First-principles data

| Crystal | Symmetry | System | Theory | Remark | Electron affinity [eV] | experiment |
|---|---|---|---|---|---|---|
| rhombohedral BiSbSeTe2 | R3m, rhombohedral | 2D slab, 2 layers thick | DFT-LDA | doubtful | 4.80 | - |
| ScAlN2 | P4/mmm | (110) surface, 6.5 Å film | r²SCAN | - | 2.10 | - |
| rhombohedral zinc chloride | R-3m, rhombohedral | 2D slab, 2 layers thick | r2SCAN+rVV10 | - | 3.11 | - |
| monoclinic ordered Sn0.5Ge0.5S(010) surface | Cm, monoclinic | film thickness 3.9 Å | DFT-LDA | - | 3.95 | - |
| Al5PAs3Sb | Imm2 | (010) surface, 4.1 Å film | GGA-PBEsol | - | 3.74 | - |
| HgTe | - | (110) film, about 7 Å thick | r²SCAN | - | 4.20 | - |
| orthorhombic ordered Mg0.6Zn0.4O(010) surface | Immm, orthorhombic | film thickness 6.4 Å | GGA-PBEsol | - | 2.77 | - |
| trigonal ordered Cd0.5Zn0.5Se(11-20) surface | P3m1, trigonal | film thickness 6.3 Å | HSE06@PBE | - | 3.79 | - |
| hexagonal ordered Sn0.5Ge0.5(0001) surface | P-6m2, hexagonal | 7.0 Å film with H-terminated surfaces | GGA-PBE | - | 4.39 | - |
| Cd3Hg2S3Se2 | R3m | (11-20) surface, 6.4 Å film | r²SCAN | - | 4.29 | - |
| rhombohedral aluminum hydride(11-20) surface | R-3c, rhombohedral | film thickness 4.5 Å | AM05 | - | 3.36 | - |
| In2AlAs3 | I-4m2 | (100) surface, 10.5 Å film | GGA-PBEsol | - | 4.28 | - |
| Li4AgCuSb2 | R3m | (11-20) surface, 6.9 Å film | GGA-PBE | - | 3.56 | - |
| trigonal GaInScN3(11-20) surface | P3m1, trigonal | film thickness 6.3 Å | RPBE | - | 4.08 | - |
| magnesium metasilicate | - | slab cut parallel to the (001) plane, roughly 7 Å in thickness, outermost O sites occupied by S | HSE06@PBE | - | 3.88 | - |
| Ga2TeSe | - | sheet | DFT-LDA | doubtful | 4.22 | - |
| zinc-blende CdS | F-43m | (110) surface, 10.3 Å film | HSE | - | 3.95 | CdS (P63mc): electron affinity = 4.8 eV (single crystal, photoemission) |
| hexagonal CaFCl(11-20) surface | P6_3/mmc, hexagonal | film thickness 7.8 Å | revPBE | - | 1.54 | - |
| tetragonal HgCs2O2(110) surface | I4/mmm, tetragonal | film thickness 9.6 Å | DFT-LDA | - | 1.94 | - |
| beta-beryllium oxide(001) surface | - | film thickness 12.1 Å | GGA-PBEsol | - | 1.51 | BeO (P63mc): electron affinity = 1.5 eV |
| tetragonal germanium dioxide(001) surface | - | film thickness 7.2 Å | GGA-PBE | - | 6.39 | - |
| rhombohedral ordered CdSe0.2Te0.8(010) surface | R3m, rhombohedral | film thickness 6.8 Å | GGA-PBEsol | - | 3.85 | - |
| monoclinic WHfO4(001) surface | P2_1/c, monoclinic | film thickness 7.7 Å | GGA-PBE | - | 3.64 | - |
| rhombohedral ordered Li2S0.5Se0.5(11-20) surface | R-3m, rhombohedral | film thickness 8.3 Å | DFT-LDA | - | 2.32 | - |
| SnZnI2Br4 | - | 2D slab | rSCAN | - | 5.08 | - |
| zinc-blende ZnS | F-43m | (110) surface, 3.8 Å film | r²SCAN | - | 2.99 | electron affinity = 3.8 eV ((110) face, photoemission ionisation energy minus band gap) |
| orthorhombic HfBaTe3(100) surface | Pnma, orthorhombic | film thickness 4.0 Å | GGA-PBE | - | 4.09 | - |
| SnBiSbTe4 | R3m | sheet, 1 layer | r2SCAN+rVV10 | doubtful | 4.22 | - |
| orthorhombic ordered Sc0.5In0.5N(010) surface | Pmmn, orthorhombic | film thickness 9.1 Å | HSE | - | 2.25 | - |
| Bi2Sb2SeTe2S3 | - | Si substituting for Sb (3-fold site) in a sheet, 25% Si | r²SCAN | - | 4.81 | - |
| monoclinic ordered W0.5Mo0.5S1.5Se0.5 | Cm, monoclinic | 2D slab, 3 layers thick | rev-vdW-DF2 | doubtful | 5.28 | - |
| gallium antimonide | - | slab cut parallel to the (110) plane, film thickness ~11 Å | SCAN | - | 4.18 | - |